Crystal & Space group & Theory & E_f [eV per atom] & observed \\
\hline
A-type lanthanum oxide & - & PBE+D3 & -3.48 & formation enthalpy = -1793.7 kJ/mol (A-type hexagonal) \\
chalcopyrite CuGaSe2 & I-42d & vdW-DF3-opt2 & -0.45 & formation enthalpy = -316.6 kJ/mol \\
monoclinic gold monoselenide (AuSe) & C2/m, monoclinic & optB86b-vdW & -0.05 & formation enthalpy = -8.361 kJ/mol, or -0.04333 eV/atom (powder, 298.15 K, EMF of solid-state galvanic cells) \\
TiFe & Pm-3m & HSE06 hybrid DFT & -0.14 & formation enthalpy = -45 kJ/mol (298 K, solution calorimetry in liquid Al) \\
orthorhombic lithium magnesium phosphate (LiMgPO4) & Pnma, orthorhombic & HSEsol & -2.74 & - \\
tetragonal TlAgTe2 & I-4m2, tetragonal & BEEF-vdW & -0.04 & formation enthalpy = -62.1 kJ/mol (298 K, EMF) \\
rhombohedral beryllium silicate (Be2SiO4) & R-3, rhombohedral & HSE06 hybrid DFT & -2.89 & formation enthalpy = -2159 kJ/mol (298 K) \\
wurtzite beryllium oxide & - & BEEF-vdW & -2.74 & formation enthalpy = -610 kJ/mol (298 K) \\
BaMn2Sb2 & I4/mmm & HSE06 hybrid DFT & -0.78 & - \\
monoclinic NaVSi2O6 & C2/c, monoclinic & revTPSS & -2.58 & - \\
Cr2(SO4)3 & R-3 & r2SCAN0 & -1.84 & formation enthalpy = -695.7 kcal/mol (298 K) \\
cubic HoPt2 & Fd-3m, cubic & RPBE & -1.09 & - \\
tetragonal dimanganese boride & I4/mcm, tetragonal & vdW-DF-cx & -0.47 & formation enthalpy = -91.6 kJ/mol (tetragonal, 298 K) \\
cubic neodymium nitride (NdN) & Fm-3m, cubic & r2SCAN0 & -1.65 & formation enthalpy = -327 kJ/mol, or -1.69 eV/atom (rock salt) \\
cubic thallium manganese chloride & - & rVV10 & -1.24 & - \\
orthorhombic MgTe2O5 & Pbcn, orthorhombic & r2SCAN, corrected for spin-orbit coupling & -1.59 & - \\